Crystal	Space group	Case	experiment	Method	Remark	Result
Ga2InN3	P63mc	-	-	HSEsol	-	theoretical widest gap near the Fermi level 1.738 eV; theoretical gap between filled and empty levels 1.738 eV
TiWCr2C2	P4mm	-	-	GGA-PBEsol	-	density of states within about 0.2 eV of the Fermi level 0.603 states/eV per atom; shear modulus (Hill average) 169.4 GPa; Young's modulus (Hill average) 425.6 GPa; elastic constant C11 506.5 GPa; elastic constant C12 238.5 GPa; elastic constant C13 151.2 GPa
K2B2ZrO6	R-3m	-	-	GGA-PBE	doubtful	hole mass (harmonic mean over directions) 1.757 m_e
Ba2SrTi3O9	P-3m1	-	-	rigid-ion Morse (force field)	-	elastic Debye temperature 563.6 K
PdSeTe	P3m1	neutral point defect Pd_i, 27-atom cell, from the pure elements	-	GGA-PBE	doubtful: it includes the strain energy of another functional's geometry	defect formation energy 1.13 eV
CdO (001)	Fm-3m	11.8 Å film	-	GGA-PBE	-	density of states within about 0.2 eV of the Fermi level 0.049 states/eV per atom
Al2NiAg	P2/m	-	-	SevenNet-0 (machine-learned potential)	-	volume 14.9 Å³ per atom
Al5AsP4 (11-20)	R3m	3.9 Å film	-	DFT-LDA	-	electron affinity 3.93 eV
As2BaNi2	C2/m	-	-	GGA-PBEsol	-	volume 19.4 Å³ per atom
GaN2Sc	R3m	-	-	MACE-MPA-0 (machine-learned potential)	-	energy of formation -1.02 eV per atom
MgLa2TiO6	P21/c	(010) surface, 11.3 Å film	-	GGA-PBE	-	electron affinity 2.76 eV
rocksalt AsLa	Fm-3m	-	-	GGA-PBE	-	density of states within about 0.4 eV of the Fermi level 0.163 states/eV per atom
wurtzite InSb	P63mc	(11-20) surface, 7.0 Å film	InSb (F-43m): electron affinity 4.59 eV	GGA-PBE	-	electron affinity 4.15 eV
Al2PSb	Ima2	-	-	HSE06@PBE	-	theoretical widest gap near the Fermi level 0.896 eV; theoretical gap between filled and empty levels 0.896 eV
Al2O3	R-3	neutral point defect V_Al (site 3 of 3), 40-atom cell	-	PBE+D4	-	net spin moment of the cell 3 μB; largest spin moment on one atom 0.650 μB
AlB2	P6/mmm	-	formation enthalpy -16 kcal/mol (298 K)	SevenNet-0 (machine-learned potential)	-	energy of formation -0.07 eV per atom
As4Ca3In2 (001)	Pnnm	8.7 Å film	-	HSE06@PBE	-	ionization potential 4.35 eV
AlCu (11-20)	P-6m2	6.9 Å film	-	vdW-DF-cx	-	work function 4.07 eV
FeRu3 (0001)	P63/mmc	8.3 Å film	-	DFT-LDA	doubtful	density of states within about 0.2 eV of the Fermi level 1.327 states/eV per atom
CoO2Sn	R-3m	point defect In_Sn, 1 in 7	-	GGA-PBE	-	density of states within about 0.4 eV of the Fermi level 0.267 states/eV per atom
Ge2Pt	Pnnm	-	volume 17.39 Å³/atom (diffraction)	CHGNet 0.3.0 (machine-learned potential)	-	volume 18.4 Å³ per atom
MgO4Zn3	Amm2	neutral point defect Mg_i, 32-atom cell, from the pure elements	-	MACE-MPA-0+D3(BJ) (machine-learned potential)	-	defect formation energy -0.04 eV
wurtzite ZnO	P63mc	(10-10) surface, 8.4 Å film	-	GGA-PBE	-	surface energy 1.08 J/m²
Cu3Sb	-	(100) surface slab, about 9 Å thick, with Ag for the outermost Cu	-	r²SCAN	-	density of states within about 0.2 eV of the Fermi level 0.198 states/eV per atom
PbBr2	Cmce	-	PbBr2 (Pnma): band gap 4.23 eV (from exciton spectrum)	HSE06@PBE	-	theoretical smallest direct gap 3.340 eV
MoSi6W2 (001)	C222	19.9 Å film	-	GGA-PBE	-	work function 4.24 eV
Ag2PdSn	Pmmn	-	-	PET-MAD-S 1.6 (machine-learned potential)	-	energy of formation -0.15 eV per atom
ferroelectric LiNbO3 (11-20)	-	5.1 Å film	LiNbO3 (R3c): electron affinity 1.5 eV	r²SCAN	-	electron affinity 2.94 eV
AsGa3P2	I-4m2	neutral point defect V_Ga (next to 4 P), 30-atom cell, from the pure elements	-	DFT-LDA	-	defect formation energy 4.20 eV
Ge4Si3Sn	P-43m	point defect Sb_Si, 1 in 12	-	vdW-DF-cx	-	theoretical gap between filled and empty levels 0.000 eV
NbO4Y	P2/c	neutral point defect V_O (4-fold site), 24-atom cell, from the pure elements	-	SCAN	doubtful: it includes the strain energy of another functional's geometry	defect formation energy 6.19 eV
SSeSn	P63mc	two-dimensional crystal, 1 layer	SSeSn (alloy, P-3m1): band gap 1.59 eV (nanostructure, diffuse reflectance)	HSE06@PBE	-	theoretical band gap 1.59 eV